{"compound": "FeLaO₃", "space_group": "Imma, #74", "system": "+1.6% equibiaxial strain in (001), other strain components zero", "method": "DFT (r2SCAN)", "density of states within about 0.2 eV of the Fermi level [states/eV per atom]": 0.110, "spin polarisation near the Fermi level [%]": -39.21, "largest spin moment on one atom [μB]": 4.075, "energy relative to the unstrained cell [meV/atom]": 6.449, "mean in-plane stress, positive in tension [GPa]": 5.361, "experiment": "unstrained FeLaO3 (Pnma): ordered moment = 4 μB (for Fe, 290 K, neutron powder diffraction)"}
{"compound": "SnTa2Se4", "space_group": "C2/m", "method": "RPA@r2SCAN", "remark": "doubtful: it includes the strain energy of another functional's geometry", "formation energy [eV/atom]": -0.73}
{"compound": "ZnAg₄La₅", "space_group": "P4/mmm, #123", "method": "DFT (r2SCAN)", "volume [Å³/atom]": 27.5}
{"compound": "InBiSe2", "space_group": "P4/mmm", "method": "optPBE-vdW", "volume [Å³/atom]": 28.5}
{"compound": "CoLiCs₂C₆N₆", "space_group": "Fm-3m, #225", "method": "DFT (LDA)", "hole mass (harmonic mean over directions) [m_e]": 3.958}
{"compound": "Al₅Ni₂Sc", "space_group": "Immm, #71", "system": "cell parameters taken from LaNi₂Al₅", "method": "DFT-PBEsol", "calculated band gap [eV]": 0.00}
{"compound": "Pd₅Re", "space_group": "Cmmm, #65", "method": "TM", "calculated band gap [eV]": 0.00}
{"compound": "PbAu₂", "space_group": "Fd-3m, #227", "system": "biaxially strained by -1% in the (001) plane", "method": "DFT-PBEsol", "lowest optical phonon at the zone centre (negative if imaginary) [cm⁻¹]": -28.79}
{"compound": "Tl₂IrSbO₈", "space_group": "Cmmm, #65", "method": "SCAN+rVV10", "formation energy [eV/atom]": -1.01}
{"compound": "La2Cu4P3", "space_group": "I-4m2", "method": "DFT-PBEsol", "density of states within about 0.2 eV of the Fermi level [states/eV per atom]": 0.540}
{"compound": "In₅Cu₂Ag", "space_group": "Cm, #8", "method": "hybrid DFT (HSE06)", "density of states within about 0.2 eV of the Fermi level [states/eV per atom]": 0.292}
{"compound": "InCu₂BS₄", "space_group": "I-4, #82", "method": "evGW0@r2SCAN", "calculated band gap [eV]": 1.97}
{"compound": "GeSeTe", "space_group": "Immm, #71", "method": "DFT (LDA)", "volume [Å³/atom]": 28.4}
{"compound": "Pt₂NbLi", "space_group": "P4/mmm, #123", "system": "biaxially strained by -1% in the (001) plane", "method": "SevenNet-0 (machine-learned potential)", "energy relative to the unstrained cell [meV/atom]": 1.862, "mean in-plane stress, positive in tension [GPa]": -1.954}
{"compound": "VClBr₃", "space_group": "Pmn2₁, #31", "system": "at 1 gigapascals", "method": "rev-vdW-DF2", "density of states within about 0.2 eV of the Fermi level [states/eV per atom]": 0.907, "spin polarisation near the Fermi level [%]": 100, "largest spin moment on one atom [μB]": 1.005}
{"compound": "LaHg₂NaP₂", "space_group": "P-3m1, #164", "method": "DFT (r2SCAN)", "density of states within about 0.2 eV of the Fermi level [states/eV per atom]": 0.295}